Calculated properties

* 1T-RhTe2 (space group P-3m1): DFT (PBEsol) N(E) within ~0.2 eV of E_F 0.532 states/eV per atom, mean Fermi velocity ⟨v_F⟩ 6.479 10⁵ m/s
* rhombohedral ordered Si₀.₅Ge₀.₅ (space group R3m, No. 160): r2SCAN meta-GGA V/N 21 A^3/atom
* SbB5N6 (space group P3m1): r²SCAN+D3(BJ)-ATM+SOC heat of formation -0.6 eV per atom
* orthorhombic ordered W₀.₅Mo₀.₅ (space group Cmmm, No. 65): DFT (PBEsol) N(E) within ~0.2 eV of E_F 0.536 states/eV per atom, mean Fermi velocity ⟨v_F⟩ 7.745 10⁵ m/s
* GeS₄Sb₂, nanosheet, ε_biax = -0.5% in plane: PBE0@PBE calculated energy band gap 1.2 eV
* trigonal Co₂Ni₃Pd (space group P3m1, No. 156): WC magnetization M 0.9 μB/atom
* γ-iron: DFT (PBEsol) (remark: not the ground state) magnetization M 1.0 μB/atom [observed: Fe (fcc, Fm-3m): saturation moment per atom = 2.5 μB (film, metastable fcc, epitaxial, high-spin, lattice constant 3.65 A)]
* hexagonal ordered W₀.₅Mo₀.₅N (space group P6₃/mmc, No. 194): rSCAN N(E) within ~0.2 eV of E_F 0.320 states/eV per atom
* Sc3TaO7 (space group C2221): DFT (PBE) maximum distance from Ta to its first-shell neighbors 2.045 angstrom
* delafossite copper indium oxide (space group R-3m, No. 166): DFT (PBEsol) V/N 14 A^3/atom [observed: volume = 13.60 Å³/atom (diffraction)]
* monoclinic Ga₆N₈SiZn (space group Pm, No. 6), under 3 GPa: PET-OMat-S (machine-learned potential) V/N 11 A^3/atom
* tetragonal Br₈Cs₄FeLi (space group P4/mmm, No. 123), +4.5% (001) biaxial strain: DFT (PBEsol) cell length a 8.331 angstrom, length of lattice vector c 9.053 angstrom, density 3.260 g/cc, mean nearest-neighbour distance 2.804 angstrom, shortest Fe–neighbor distance in the first coordination shell 2.341 angstrom, maximum distance from Fe to its first-shell neighbors 2.341 angstrom
* hexagonal Mg₂O₃Zn (space group P6₃/mmc, No. 194): DFT (PBEsol) calculated energy band gap 2.1 eV
* trigonal AlGaInP₃ (space group P3m1, No. 156): DFT (PBEsol) m_h* (harmonic average over directions) 0.244 mₑ
* orthorhombic NbReS₈W₂ (space group Pmm2, No. 25), -2.4% (010) biaxial strain: r²SCAN+D3(BJ) maximum distance from W to its first-shell neighbors 2.407 angstrom, strain perpendicular to the (010) plane 0.442 %
* wurtzite cadmium selenide (space group P6₃mc, No. 186): revPBE V/N 31 A^3/atom [observed: volume = 28.05 Å³/atom (diffraction)]